Simulation summary

## BaAuO2 in P63/mmc, +3.38% shear strain between [0001] and [11-20]
HSE06 results
remark: doubtful: the cell isn't fully relaxed
theoretical bandgap energy: 0.00 eV

## Ge in P43212, +3% biaxial strain in the (001) plane
TASK results
theoretical bandgap energy: 0.63 eV

## Bi4As2Se3 in P-3m1, #164, -1% [1-100] uniaxial strain
HSE06+D3 results
theoretical bandgap energy: 0.80 eV

## brownmillerite-type Sr2In2O5, (100)-plane biaxial strain: +2.4%
HSE06 results
theoretical bandgap energy: 2.33 eV

## gallium(III) oxide in P6_3/mmc, #194
PBEsol+D3 results
theoretical bandgap energy: 2.12 eV
observed: Ga2O3 (beta, monoclinic, C2/m): band gap 4.6 eV (powder, 300 K, diffuse reflectance)

## rock-salt indium monoselenide in Fm-3m, #225, +2% [001] uniaxial strain
HSE06 results
theoretical bandgap energy: 0.00 eV
observed: unstrained InSe (R3m): band gap 1.22 eV (modulated reflectance at room temperature)

## HgTe in P3221, -2% biaxial strain in the (11-20) plane
DD-r2SCANH results
theoretical bandgap energy: 1.13 eV
observed: unstrained HgTe (F-43m): band gap 0.0 eV (300 K)

## Tl3BO3 in P63/m
HSE06 results
theoretical bandgap energy: 2.12 eV